Calculated properties

| compound | space group | case | expt. | method | remark | result |
|---|---|---|---|---|---|---|
| rutile SnO2 | P42/mnm | - | volume = 11.92 Å³/atom (diffraction) | PET-MAD-S 1.6 (machine-learned potential) | - | mean atomic volume 12.1 Å3/atom |
| SnSi2Ge3 | P3m1 | - | - | PBE | - | DOS within ~0.2 eV of EF 0.045 states/eV per atom; shear modulus (VRH average) 43.07 GPa; Young's modulus (Voigt–Reuss–Hill average) 104.4 GPa; C11 121.5 GPa; C12 33.15 GPa; C13 25.27 GPa |
| Zn2ScAl3O8 | Cm | on the lattice of Zn2GaAl3O8 | - | PBEsol | - | electron band mass 0.35 m_e |
| Ba2SrHf3O9 | P-3m1 | - | - | SevenNet-l3i5 (machine-learned potential) | - | shear modulus (VRH average) 97.06 GPa; Young's modulus (Voigt–Reuss–Hill average) 242.2 GPa; C11 285.8 GPa; C12 92.18 GPa; C13 102.2 GPa; C33 274.0 GPa |
| Ti3HfCN3 | Amm2 | - | - | GFN1-xTB (tight binding) | - | lowest Γ-point phonon frequency excluding acoustic modes (imaginary reported as negative) 76.49 1/cm |
| Li4NCl | R-3m | (0001)-plane biaxial strain: -3%, cell clamped out of plane | - | PBE | - | electron band mass 0.49 m_e |
| Y2Se2HI | Pmm2 | - | - | MACE-MPA-0+D3(BJ) (machine-learned potential) | - | formation energy -1.60 eV/atom |
| NbPSe | Immm | uniaxial strain ∥ [010]: +2% | - | PBEsol | - | longest P bond length in the first coordination shell 2.577 angstrom; average transverse strain -0.538 % |
| MoReS4 | P-6m2 | - | - | PBE+D3(BJ) | - | calculated density 6.682 g/cc; average distance from each atom to its closest neighbor 2.399 angstrom; length of lattice vector a 3.140 angstrom; lattice parameter c 11.95 angstrom; average Mo-site bond length (6 nearest neighbors) 2.399 angstrom |
| ordered In1.5Ga0.5O3 | R3 | biaxial ε∥ = -2%, (0001) plane | - | PET-OMat-S (machine-learned potential) | - | strain energy 10.06 meV atom⁻¹; average of the two in-plane principal stresses (tension taken as positive) -6.556 GPa |
| NaLi2CuTiSe4 | P-42m | biaxial ε∥ = -1%, (001) plane | - | PET-MAD-S 1.6 (machine-learned potential) | - | strain energy 0.825 meV atom⁻¹; average of the two in-plane principal stresses (tension taken as positive) -0.541 GPa |
| InGa3Al2N6 | R3 | - | - | PET-OMAD-S (machine-learned potential) | - | mean atomic volume 11.7 Å3/atom |
| 2H-Si | - | biaxial ε∥ = -1%, (10-10) plane | unstrained Si (4-layer polytype, P63/mmc): band gap = 1.2 eV (optical transmission) | PBEsol | doubtful: the gap is so narrow that the bands may be crossed or inverted | theoretical bandgap 0.11 eV |
| HfSn3Se8 | Cmmm | - | - | PBE | - | theoretical bandgap 0.00 eV |
| Au2ZnSiS4 | I-42m | - | - | HSE06@PBE | - | theoretical bandgap 1.29 eV |
| As2Sr2CaCu2O8 | I4/mmm | - | - | LDA | - | formation energy -1.97 eV/atom |